Simulation summary

- Al₂As₂GaP (I4̄m2), +1% equibiaxial strain in (001): DFT (PBE) lattice constant a 4.048 angstrom, cell length c 16.77 angstrom, crystallographic density Dx 3.681 g/cm3, mean distance to the closest neighbouring atom 2.449 angstrom, shortest Ga–neighbor distance in the first coordination shell 2.485 angstrom, distance from Ga to its farthest first-shell neighbor 2.485 angstrom
- Al₃O₆Ti (R3): DFT (PBEsol) V/N 9.1 Å^3/atom
- O₆ScSn₂Ta (P4/mmm): DFT (PBE) E_form -2.24 eV per atom
- θ-Al2O3 (C2/m), +3% biaxial strain in the (001) plane, other dimensions held: PET-OMAD-S+D3(BJ) (machine-learned potential) frequency of the lowest Γ-point optical mode (negative values denote imaginary frequencies) 186.4 cm⁻¹
- GeNi₂ (P6₃/mmc): PET-MAD-S 1.6 (machine-learned potential) V/N 11.5 Å^3/atom
- CaO₆SnSrZr (P4/mmm): DFT (PBEsol) crystallographic density Dx 5.294 g/cm3, mean distance to the closest neighbouring atom 2.197 angstrom, lattice constant a 4.089 angstrom, cell length c 16.27 angstrom, mean distance d_avg of the 12 nearest atoms from the Ca site 2.873 angstrom
- Ca3In2As4 (Pnnm): GLLB-SC computed minimum direct band gap 0.798 eV
- Ge₃N₄ (I4̄3d): SevenNet-l3i5 (machine-learned potential) E − E(P31c) 55.47 meV/atom
- Ba₃Hf₂O₉Zr (P4/mmm): DFT (PBE) electron band mass 0.54 m_e
- S₄SnW (Pmma), uniaxially strained by +1% along [010]: PBE+D3(BJ) V/N 19.9 Å^3/atom
- Ge₃SiSn₆ (R3m): rSCAN (remark: doubtful: it includes the strain energy of another functional's geometry) E_form 0.12 eV per atom
- tetragonal Si₂W, +2% equibiaxial strain in (001): DFT (PBE) V/N 14.1 Å^3/atom; vs lab value: unstrained Si2W (I4/mmm): volume 13.48 Å³/atom (diffraction)
- AsGa₄P₂Sb (Pm): PET-OMat-S+D3(BJ) (machine-learned potential) Voigt–Reuss–Hill shear modulus 38.51 GPa, polycrystalline Young's modulus (Hill) 96.69 GPa, isotropic Poisson ratio (VRH) 0.256, Vickers hardness predicted by an empirical model 5.815 GPa, longitudinal wave speed cL in a polycrystal 4.910 km/s, polycrystalline transverse sound velocity 2.814 km/s
- InN₃Sc₂ (Immm), +2.4% equibiaxial strain in (001): DFT (PBEsol) (remark: without LO-TO splitting) highest phonon wavenumber at q = 0 (without LO–TO splitting) 535 cm⁻¹
- Li₂Mn₃NiO₈ (R3̄m): PBE+U largest atomic spin magnetic moment 3.160 μB; vs lab value: LiNi0.5Mn1.5O4 (P4332): ordered moment 2.8 μB (for Mn, at 5 K, by neutron diffraction, on a powder)
- Fe₃GeRh₂ (Fd3̄m): DFT (PBE) net magnetic moment μ 1.67 μ_B/atom
- NaPb (P4/mmm): DFT (PBE) electronic density of states near the Fermi level (within about 0.2 eV) 0.458 states/eV per atom, average band velocity magnitude at EF 10.47 10⁵ m/s
- AlIn₂O₆Sc (R3): DFT (PBE) V/N 11.7 Å^3/atom
- CoO₅PbTa (C2/c): PBE+U lattice constant a 6.924 angstrom, cell length b 9.474 angstrom, cell length c 7.592 angstrom, interaxial angle β in the conventional cell 113.5 deg
- MoO₆W, sheet, +1% in-plane uniaxial strain perpendicular to the shortest lattice vector: DFT (PBE) computed minimum direct band gap 2.439 eV
- MgO₄Sn₂Zn (P4mm), in the unit cell of CdSn₂ZnO₄: PBE+D3(BJ) (remark: doubtful) electron band mass 0.56 m_e
- HgCdSeTe (Pmm2), -4.5% biaxial strain in the (010) plane: PBEsol+D3(BJ) E(ε) − E(0) 25.47 meV/atom, mean in-plane stress (negative in compression) -2.896 GPa
- O₇ScSi₂Y (C2), uniaxially strained by -1% along [100]: DFT (PBEsol) (remark: without LO-TO splitting) highest phonon wavenumber at q = 0 (without LO–TO splitting) 1070 cm⁻¹
- InGa3As4 (Amm2), +3% biaxial strain in the (001) plane: r2SCAN meta-GGA lattice constant a 4.210 angstrom, cell length b 8.422 angstrom, cell length c 11.24 angstrom, crystallographic density Dx 5.197 g/cm3, mean distance to the closest neighbouring atom 2.502 angstrom, shortest As–neighbor distance in the first coordination shell 2.467 angstrom
- L10 FePd: DFT (PBEsol) net magnetic moment μ 1.61 μ_B/atom; vs lab value: Fe0.5Pd0.5 (alloy, Fm-3m): saturation moment per atom 1.586 μB
- Li₂O₂Zn (P2₁/c): MACE-MPA-0 (machine-learned potential) V/N 11.0 Å^3/atom
- Al₃Ga₄Sb₇ (R3m): DFT-LDA E_form -0.17 eV per atom
- GeSi₉ (Cm): DFT-LDA computed minimum direct band gap 0.849 eV
- BiOSeTl (P4/mmm): PBE+D3(BJ) (remark: doubtful) electronic density of states near the Fermi level (within about 0.2 eV) 0.661 states/eV per atom, average band velocity magnitude at EF 4.330 10⁵ m/s
- HfNb5CN5 (P3m1): MACE-MPA-0 (machine-learned potential) V/N 11.2 Å^3/atom
- AlO₆Sr₂Ta (P4/mmm), -2% equibiaxial strain in (001): RPBE computed band gap 1.08 eV
- CrN₃TiZr (Imm2), -0.5% equibiaxial strain in (001): DFT (PBE) net magnetic moment μ 0.36 μ_B/atom